Simulation summary

PBE+U gives NaMnFeF6 [P321] a volume of 13.8 Å³ per atom.

When Co (P63/mmc) is measured, the volume is 11.07 Å³/atom (diffraction). MEAM (force field) predicts that hcp Co [P63/mmc] has a volume of 11.1 Å³ per atom.

When AlNi (Pm-3m) is measured, the volume is 11.96 Å³/atom (diffraction). EAM (force field) gives the Al-Ni compound AlNi [R-3m] (remark: doubtful: it relaxed to a cell whose proportions differ from the given one's by over 8%) a volume of 13.8 Å³ per atom.

PET-OMat-S (machine-learned potential) gives manganese zinc selenide (MnZnSe2) [C2/m] ((001) plane strained biaxially by +2%) a volume of 20.4 Å³ per atom.

PET-OMat-S (machine-learned potential) predicts that SrBiSbO6 [P312] (under 15 GPa) has a volume of 13.7 Å³ per atom.

PW91 gives BaPbTi2O6 [P4mm] (remark: doubtful: it relaxed to a cell whose proportions differ from the given one's by over 8%) a volume of 13.2 Å³ per atom.

PBE predicts that the Mn-Co-Ni compound Mn2Co3Ni3 [P-4m2] (-1% [001] uniaxial strain) has a volume of 11.1 Å³ per atom.

r2SCAN predicts that titanium cobalt palladium germanide (Ti3CoPd2Ge3) [Amm2] has a volume of 14.9 Å³ per atom.

PBE gives Mg4TeSe3 [R3m] (-1% biaxial strain in the (0001) plane) a volume of 28.3 Å³ per atom.

As measured, NaBr (Fm-3m) has a volume of 26.64 Å³/atom (diffraction). r2SCAN predicts that rock salt sodium bromide [Fm-3m] has a volume of 26.0 Å³ per atom.

MACE-MPA-0 (machine-learned potential) gives ordered Mg0.5Zn0.5O [Ima2] (+2.25% [010] uniaxial strain) a volume of 12.4 Å³ per atom.

PET-OMat-S (machine-learned potential) gives ordered Hf0.5Zr0.5O2 [R-3m] (under 2 GPa) a volume of 10.9 Å³ per atom.